Al4HfGeSi2O14 [Cm, no. 8]
functional: PBEsol
electron effective mass: 0.49 electron masses

Sc2AlN3 [Immm, no. 71], +1% biaxial strain in the (001) plane, other dimensions held
functional: PBEsol
remark: doubtful
electron effective mass: 0.30 electron masses

SrPbHf2O6 [P42/mcm]
functional: mBJ
electron effective mass: 0.72 electron masses

ordered Hf0.25Zr0.75O2 [Amm2, no. 38], -2% biaxial strain in the (001) plane
functional: PBEsol
electron effective mass: 0.84 electron masses

InGaSSe, 2D slab, -0.5% biaxial strain in its plane
functional: r2SCAN
electron effective mass: 0.24 electron masses

GaSc5N6 [P-6m2, no. 187], +3% uniaxial strain along [0001]
functional: r2SCAN
electron effective mass: 0.58 electron masses

Cs2HgCl4 [P21, no. 4], +1.6% biaxial strain in the (010) plane
functional: PBEsol+D3(BJ)
remark: doubtful: it relaxed to a cell whose proportions differ from the given one's by over 8%
electron effective mass: 0.54 electron masses

B2PN, 2D slab, +1.6% uniaxial strain along a shortest lattice vector, other dimensions held
functional: GFN1-xTB (tight binding)
electron effective mass: 0.57 electron masses

KLaHf2O6 [Amm2], started as Amm2
functional: PBE
remark: doubtful
electron effective mass: 0.78 electron masses

3R-MoSe2 [R3m]
functional: r2SCAN+rVV10
electron effective mass: 0.62 electron masses
experiment: MoSe2 (1H monolayer, P63/mmc): electron mass 0.8 m_e (monolayer, temperature dependence of Shubnikov-de Haas oscillation amplitude)

ordered ZnSe0.5Te0.5 [P3m1, no. 156]
functional: PBE
electron effective mass: 0.08 electron masses

In2GaYN4 [Pm], at 3 GPa
functional: r2SCAN
electron effective mass: 0.15 electron masses

SnSi6C7 [R3m], +2% biaxial strain in the (11-20) plane
functional: PBE
electron effective mass: 0.43 electron masses

Na2PdC2 [P-3m1, no. 164]
functional: PBE
electron effective mass: 0.23 electron masses

ZnSnO2 [P21/m, no. 11]
functional: PBE+D3(BJ)
electron effective mass: 0.39 electron masses

ordered Sc0.5In0.5N [P4/mmm, no. 123]
functional: WC+SOC
electron effective mass: 0.09 electron masses